Simulation summary

Ni (Fm-3m) / hybrid DFT (HSE06) / spin moment per Ni atom 1.03 μB; vs expt.: ordered moment 0.6 μB (for Ni, reduced to saturation at 0 K)
filled skutterudite LaFe<sub>4</sub>Sb<sub>12</sub> / PBE0 / spin moment per Fe atom 2.09 μB
tetragonal WSi2 (I4/mmm) / RPBE / atomic volume 13.8 Å³ per atom; vs expt.: volume 13.48 Å³/atom (diffraction)
tremolite (Ca<sub>2</sub>Mg<sub>5</sub>Si<sub>8</sub>O<sub>22</sub>(OH)<sub>2</sub>) / RPBE / static ε<sub>r</sub> 7.3; vs expt.: static permittivity 7.6 (tremolite)